1. Ga2AlSbAs2 in Cm, No. 8: LDA calculated widest DOS gap near the Fermi level EF 0.403 eV, calculated energy of the lowest unoccupied state relative to the highest occupied state 0.403 eV
2. SnC in P6_3mc, No. 186, neutral Sn-site vacancy (VSn) (site 2 of 2), 32-atom cell, C-rich: PET-OMat-S (machine-learned potential) formation enthalpy 7.33 eV
3. ordered Ge0.25Si0.75O2 in P2/m, No. 10, neutral Si-site vacancy (VSi) (site 2 of 2), 48-atom cell, from the pure elements: PBEsol formation enthalpy 14.34 eV
4. Si5CGe4 in Imm2, No. 44: PBE calculated energy of the lowest unoccupied state relative to the highest occupied state 0.032 eV
5. (0 0 1) Mn surface in Fm-3m, No. 225, 7.0 Å film: PBE (remark: doubtful) surface formation energy 3.47 J m-2
6. (0 1 0) PtPdSi2 surface in Pmc2_1, No. 26, 6.0 Å film: PBEsol average nearest-neighbor distance 2.372 Å, z_max − z_min of the slab's atomic positions 4.702 Å, closest atom–atom distance 2.340 Å
7. rhombohedral Bi2Te3, nanosheet, 1 layer: r2SCAN+D4 electron affinity (EA) 4.34 eV; vs lab value: Bi2Te3 (R-3m): electron affinity 5.2 eV
8. InBi in F-43m, (110) surface, 11.8 Å film: LDA surface formation energy 0.41 J m-2
9. RuNiSi4 in C2/m, No. 12: MACE-MPA-0 (machine-learned potential) lowest zone-center optical phonon frequency (negative if imaginary) 81.91 1/cm
10. PbCdS2 in Pmn2_1, No. 31: PET-MAD-S 1.6 (machine-learned potential) formation energy per atom -0.67 eV atom⁻¹
11. (0001) Na3As-type Rb3As surface in P6_3/mmc, No. 194, 5.4 Å film: WC calculated bandgap 0.28 eV
12. LaFeO3 in R-3c: r2SCAN electronic DOS in a window of about ±0.4 eV centered on the Fermi energy 0.333 states/eV per atom, DOS spin polarization near EF -39.99 %, maximum local spin moment 3.541 μB; vs lab value: LaFeO3 (orthorhombic perovskite, Pnma): ordered moment 4.6 μB (for Fe)